Compound & Space group & System & Functional & Remark & Result & experiment \\
\hline
MnP-type IrSi & Pnma & - & PET-OMATPES (a learned potential that was trained on r2SCAN), at its own relaxed structure and not DFT's & - & formation energy -0.72 eV per atom & formation enthalpy = -0.6675 eV/atom (powder, high-temperature direct synthesis calorimetry) \\
yttrium iron garnet (Y3Fe5O12) & Ia-3d & - & PBE+U & - & lattice constant a 12.493 Å & a = 12.376 Å \\
platinum manganese (MnPt) & P4/mmm & - & r2SCAN+D4 & in its own antiferromagnetic order & magnetic moment 0.00 μB per atom & - \\
orthorhombic perovskite calcium zirconium oxide & - & - & RPBE & - & calculated band gap 3.98 eV & - \\
O3-lithium cobaltate & - & - & r2SCAN+U & the highest polar mode's & TO phonon at Γ 616 cm⁻¹ & - \\
chalcopyrite AgFeSe2 & - & - & r2SCANh & - & calculated least direct gap 1.70 eV & - \\
cobalt triphosphide (CoP3) & Im-3 & - & vdW-DF3-opt2 & - & elastic constant C33 327 GPa; elastic constant C44 114 GPa; elastic constant C66 114 GPa & - \\
rocksalt sodium bromide & - & - & LAK & - & formation energy -1.81 eV per atom & formation enthalpy = -86 kcal/mol, or -1.86 eV/atom (298 K) \\
Sm2Mn3Sb4S12 & C2/m & - & revPBE & in its own antiferromagnetic order; 4f moments left out & magnetic moment 0.00 μB per atom & - \\
NbI5 & P-1 & - & r2SCAN+D4 & - & lattice constant a 7.121 Å; lattice constant b 7.711 Å; lattice constant c 10.455 Å; cell angle α 109.03 degrees; cell angle β 91.03 degrees; cell angle γ 116.19 degrees & a = 7.591, b = 10.322, c = 6.977 Å (X-ray diffraction, on the paper's own axes) \\
dithallium tritelluride (Tl2Te3) & Cc & on the r2SCAN+rVV10 structure & HSE06 with spin-orbit coupling & - & calculated least direct gap 0.99 eV & Tl2Te3 (C2/c): band gap = 0.7 eV \\
half-Heusler ErPdBi & - & - & optB86b-vdW & - & lattice constant a 6.630 Å & a = 6.595 Å (300 K, powder X-ray diffraction) \\